Calculated properties

Within DFT (r2SCAN), ScNi2B2C (I4/mmm) is found to have a cell volume per atom of 10.0 A^3/atom.

BaAu4Ga4 (I422) was studied in DFT (r2SCAN), where its cell volume per atom equals 21.7 A^3/atom.

Within r2SCAN+rVV10, Hf3Se2S4 (P-3m1) is found to have a cell volume per atom of 23.3 A^3/atom.

Within r2SCAN+U, Sr2CrOsO6 (strontium chromium osmium oxide) (P4/nnc) is found to have a cell volume per atom of 11.9 A^3/atom.

Experiment gives UO2 (Fm-3m) a volume of 13.63 Å³/atom (diffraction). Within DFT (r2SCAN), uranous oxide (UO2) (Fm-3m) is found to have a cell volume per atom of 13.6 A^3/atom.

rhombohedral cesium tribromogermanate (R3m) was studied in HSE06+D3, where its cell volume per atom equals 34.7 A^3/atom.

In the lab, Co2(AsO4)(OH) (Pnnm) shows a volume of 11.88 Å³/atom (293 K, diffraction). Within r2SCAN+U, Co2(AsO4)(OH) (Cc) is found to have a cell volume per atom of 11.4 A^3/atom.

When Cu2GeSe3 (Cc) is measured, the volume is 21.48 Å³/atom (293 K, diffraction). Cu2GeSe3 (Pmm2) was studied in DFT (r2SCAN), where its cell volume per atom equals 21.9 A^3/atom.

Within r2SCAN+rVV10, the K-Pd-Pb compound K2PdPb4 (I4/mcm) is found to have a cell volume per atom of 36.3 A^3/atom.

Experimentally, PbHfO3 (Pbam) has a volume of 13.97 Å³/atom (diffraction). cubic PbHfO3 (Pm-3m) was studied in hybrid DFT (HSE06), where its cell volume per atom equals 14.1 A^3/atom.

Within r2SCAN+U, KTiF4 (potassium titanium fluoride) (Cmcm) is found to have a cell volume per atom of 15.8 A^3/atom.

Within DFT (r2SCAN), Cr2MnSb3 (chromium manganese antimonide) (P63/mcm) is found to have a cell volume per atom of 21.4 A^3/atom.